- CaB6 (Pm-3m): optB86b-vdW polycrystalline shear modulus G 83.8 GPa, polycrystalline Young's modulus E 212 GPa, isotropic transverse contraction ratio 0.267, C11 438 GPa, C12 9.2 GPa, C13 9.2 GPa [experimental value: Young's modulus 451 GPa (298 K)]
- orthorhombic CoP: HSE06+D3 polycrystalline shear modulus G 136 GPa, polycrystalline Young's modulus E 342 GPa, isotropic transverse contraction ratio 0.252, C11 446 GPa, C12 150 GPa, C13 116 GPa
- rhombohedral Bi2Te3: revPBE+D3 polycrystalline shear modulus G 26.1 GPa, polycrystalline Young's modulus E 64.7 GPa, isotropic transverse contraction ratio 0.240, C11 79.9 GPa, C12 17.9 GPa, C13 30.5 GPa [experimental value: shear modulus 18 GPa (polycrystal, 300 K, resonant ultrasound), Young's modulus 32.4 GPa (single crystal, bulk, nanoindentation), C11 68.5 GPa (280 K, ultrasound), C12 21.77 GPa (single crystal, 300 K), C13 27 GPa (280 K, ultrasound)]
- chalcopyrite CuGaTe2: r²SCANh polycrystalline shear modulus G 28.7 GPa, polycrystalline Young's modulus E 73.5 GPa, isotropic transverse contraction ratio 0.279, C11 80.2 GPa, C12 42.3 GPa, C13 43.2 GPa [experimental value: Young's modulus 60.4 GPa (chalcopyrite, ultrasound)]
- BeAl2O4 (Pnma): PBE0 polycrystalline shear modulus G 162 GPa, polycrystalline Young's modulus E 397 GPa, isotropic transverse contraction ratio 0.222, C11 445 GPa, C12 128 GPa, C13 112 GPa [experimental value: shear modulus 160 GPa (chrysoberyl, single crystal, 298 K, isotropic average), Young's modulus 446 GPa, Poisson's ratio 0.3]
- AlB2-type ScB2: optB86b-vdW polycrystalline shear modulus G 198 GPa, polycrystalline Young's modulus E 443 GPa, isotropic transverse contraction ratio 0.121, C11 500 GPa, C12 49.7 GPa, C13 71.1 GPa [experimental value: Young's modulus 480 GPa (experiment quoted from Levchenko et al.)]
- B2 RuAl (Pm-3m): SCAN polycrystalline shear modulus G 125 GPa, polycrystalline Young's modulus E 319 GPa, isotropic transverse contraction ratio 0.274, C11 378 GPa, C12 164 GPa, C13 164 GPa [experimental value: shear modulus 106 GPa (polycrystal, experimental column of Table 8), Young's modulus 271 GPa (polycrystal, experimental column of Table 8), Poisson's ratio 0.28 (polycrystal, experimental column of Table 8)]
- cubic BaZrO3 (Pm-3m): r²SCAN+D4 polycrystalline shear modulus G 102 GPa, polycrystalline Young's modulus E 253 GPa, isotropic transverse contraction ratio 0.244, C11 324 GPa, C12 85.7 GPa, C13 85.7 GPa [experimental value: shear modulus 103 GPa, Young's modulus 243 GPa, Poisson's ratio 0.237 (polycrystal, 96% dense, 298 K)]
- skutterudite RhSb3: r²SCAN+D4 polycrystalline shear modulus G 60.9 GPa, polycrystalline Young's modulus E 152 GPa, isotropic transverse contraction ratio 0.249, C11 200 GPa, C12 51.6 GPa, C13 51.6 GPa
- cubic NaClO3: PBE0 polycrystalline shear modulus G 14.0 GPa, polycrystalline Young's modulus E 35.4 GPa, isotropic transverse contraction ratio 0.265, C11 47.6 GPa, C12 13.8 GPa, C13 13.8 GPa [experimental value: shear modulus 13.56 GPa (cubic, 298 K, Hill average of single-crystal constants, resonance), Poisson's ratio 0.277 (cubic, 298 K, Hill average of single-crystal constants, resonance), C11 49.2 GPa (cubic, single crystal, 298 K), C12 13.89 GPa (298 K, ultrasonic pulse superposition)]
- Co3O4 (Fd-3m): rVV10 polycrystalline shear modulus G 80.2 GPa, polycrystalline Young's modulus E 213 GPa, isotropic transverse contraction ratio 0.326, C11 293 GPa, C12 160 GPa, C13 160 GPa [experimental value: shear modulus 83.7 GPa (polycrystal, 295 K, resonant ultrasound spectroscopy), Young's modulus 219 GPa (polycrystal, 295 K, resonant ultrasound spectroscopy), Poisson's ratio 0.308 (polycrystal, 295 K, resonant ultrasound spectroscopy)]
- rock-salt NaF (Fm-3m): r²SCAN+D3 polycrystalline shear modulus G 37.3 GPa, polycrystalline Young's modulus E 92.0 GPa, isotropic transverse contraction ratio 0.234, C11 130 GPa, C12 21.8 GPa, C13 21.8 GPa [experimental value: shear modulus 31 GPa (cubic, polycrystal, 293 K), Young's modulus 77 GPa (polycrystal, 298 K), Poisson's ratio 0.24 (cubic, 293 K, polycrystal average from single-crystal data), C11 96 GPa (single crystal, 298 K, adiabatic), C12 23.8 GPa]